DFT results

- barium copper oxide Ba$_3$Cu$_2$O$_5$ (space group Immm, orthorhombic): DFT-r2SCAN a-axis lattice constant 3.809 Å, b-axis length 4.066 Å, unit cell dimension c 20.96 Å, volumetric mass density 6.334 g cm⁻³, nearest-neighbor distance averaged over all atoms 2.183 Å, min. internuclear distance 1.926 Å
- ordered Ge$_{0.5}$Si$_{4.5}$C (space group Pmm2, orthorhombic), Pb-on-Si substitution (site 2 of 9), sublattice concentration 1/36: DFT-r2SCAN a-axis lattice constant 3.617 Å, b-axis length 3.622 Å, unit cell dimension c 15.39 Å, mean dopant-site bond length (CN = 4) 2.514 Å, per-atom volume change ΔV/V$_0$ 1.548 %
- hafnium niobium carbide Hf$_4$NbC$_4$ (space group I4/m, tetragonal): DFT-r2SCAN a-axis lattice constant 7.263 Å, unit cell dimension c 4.625 Å
- hcp aluminum (space group P6$_3$/mmc, hexagonal): DFT-PBEsol a-axis lattice constant 2.840 Å, unit cell dimension c 4.673 Å, volumetric mass density 2.746 g cm⁻³, nearest-neighbor distance averaged over all atoms 2.840 Å, average distance from Al to its 12 nearest neighbors 2.847 Å [expt.: Al (Fm-3m): density 2.7 g/cm³ (cast)]
- alpha-GeSe (space group Pnma), Si substituting for Ge, 1 in 16: r²SCAN+rVV10 a-axis lattice constant 10.97 Å, b-axis length 3.782 Å, unit cell dimension c 4.572 Å, mean dopant-site bond length (CN = 3) 2.456 Å, per-atom volume change ΔV/V$_0$ -0.408 %
- A15 molybdenum: DFT-r2SCAN a-axis lattice constant 5.027 Å, volumetric mass density 10.03 g cm⁻³, nearest-neighbor distance averaged over all atoms 2.588 Å, min. internuclear distance 2.514 Å [expt.: Mo (bcc, Im-3m): density 10.2 g/cm³ (298 K)]
- ZnAg (space group Fd-3m): DFT-r2SCAN a-axis lattice constant 7.960 Å, volumetric mass density 9.126 g cm⁻³, nearest-neighbor distance averaged over all atoms 2.814 Å, average distance from Ag to its 12 nearest neighbors 2.814 Å
- europium platinum germanide EuPtGe (space group P2$_1$3, cubic): DFT-PBEsol a-axis lattice constant 6.466 Å, volumetric mass density 10.31 g cm⁻³, nearest-neighbor distance averaged over all atoms 2.648 Å, min. internuclear distance 2.382 Å [expt.: a = 6.546 Å (diffraction)]